Calculated properties

lanthanum lutetium oxide (P3m1, No. 156), under uniaxial strain of +2% in the [0001] direction, other dimensions fixed / DFT-PBEsol / static dielectric constant 22.7 [observed: unstrained LaLuO3 (perovskite, Pnma): static permittivity 22 (single crystal)]
titanium orthosilicate (Cmmm, No. 65), -2.25% (010) biaxial strain, out-of-plane dimension fixed / DFT-PBEsol (remark: doubtful) / static dielectric constant 39.3 [observed: Ti0.5Si0.5O2 (alloy): static permittivity 23 (sol-gel film calcined at 600 C, 0.5 kHz to 13 MHz, approximate)]
β-gallium(II) sulfide (P63/mmc, No. 194), [1-100] axis strained uniaxially by +0.75% / PBE+D3(BJ) / static dielectric constant 8.9 [observed: unstrained GaS (P63/mmc): static permittivity 8.63 (average over crystal directions)]
β-sodium disulfide, [0001] axis strained uniaxially by +0.5% / DFT-PBE (remark: doubtful) / static dielectric constant 8.1
zircon-type scandium phosphate (I41/amd, No. 141), +1% (001) biaxial strain / DFT-PBE / static dielectric constant 12.4
Al2GaScO6 (R3, No. 146) / DFT-PBE / static dielectric constant 15.5
AlGaSc2O6 (R3, No. 146) / DFT-PBEsol / static dielectric constant 16.4
ordered Mg0.5Zn0.5O (R3m, No. 160) / DFT-PBEsol / static dielectric constant 7.7